DFT results

With r2SCAN, we obtain for NiSi (Pmmn) a volume of 11.3 Å³ per atom. Experiment gives NiSi (Pnma) a volume of 12.10 Å³/atom (diffraction).